DFT results

We ran DFT-PBEsol on anatase TiO2 (I41/amd) (+4.5% shear strain between [001] and [100]) and found that its energy relative to the unstrained cell is 3.354 meV/atom and its shear stress is 2.111 GPa.

When Ba2HFI2 (P-4m2) (-0.8% [110] uniaxial strain) is calculated with PET-MAD-S 1.6 (machine-learned potential), the volume is 29.0 Å³/atom.

When Ag2SnSb (R3m) is calculated with MACE-MPA-0 (machine-learned potential) (remark: without LO-TO splitting), the highest zone-center phonon is 109 cm-1.

We ran DFT-r2SCAN on Sr3STe2 (C2/m) and found that its lattice constant a is 7.921 Å, its lattice constant b is 4.575 Å, its lattice constant c is 11.28 Å, its density is 4.469 g/cm³, its mean distance to the nearest neighbour is 3.211 Å and its mean distance from S to its 6 nearest neighbours is 3.115 Å.

We ran DFT-PBEsol on CaAg3Si2 (Cmmm) (on the lattice of CaAg3Ga2) and found that its density of states within about 0.2 eV of the Fermi level is 0.333 states/eV per atom, its Drude plasma energy (mean over directions) is 5.752 eV and its resistivity times mean free path, ρλ (mean over directions) is 13.36 10⁻¹⁶ Ω m².

We ran DFT-r2SCAN on CaSe3 (Aea2) and found that its hole mass (harmonic mean over directions) is 0.576 m_e.

When Ti6Cu2RuZn3 (Cmmm) is calculated with AM05 (remark: doubtful: it includes the strain energy of another functional's geometry), the formation energy is -0.23 eV/atom.

When Fe2CoGe (P4/mmm) (biaxial ε∥ = +1%, (100) plane) is calculated with PET-OMat-S (machine-learned potential) (remark: without LO-TO splitting), the highest zone-center phonon is 277 cm-1.

When cooperite (PtS) (sheared by +1.5% between the [001] and [100] axes) is calculated with PET-OMat-S (machine-learned potential), the energy relative to the unstrained cell is 0.469 meV/atom and the shear stress is 0.503 GPa.

When InAlPBi (P-4m2) is calculated with SG4, the formation energy is 0.02 eV/atom.

When Hg3PbS4 (P-43m) is calculated with N12-SX, the hole mass (harmonic mean over directions) is 1.374 m_e.

We ran DFT-PBEsol on half-Heusler TaFeSb (biaxial ε∥ = +2.4%, (111) plane) and found that its lowest optical phonon at the zone centre (negative if imaginary) is 171.9 cm⁻¹, its mean lattice thermal conductivity at 300 K is 23.41 W/(m K), its lattice thermal conductivity across the c axis at 300 K is 23.25 W/(m K), its lattice thermal conductivity along the c axis at 300 K is 23.73 W/(m K) and its mean lattice thermal conductivity at 300 K with a single isotope of each element is 23.59 W/(m K). When unstrained TaFeSb (F-43m) is measured, the thermal conductivity is 8.8 W/(m K) (polycrystal, 295 K, laser flash).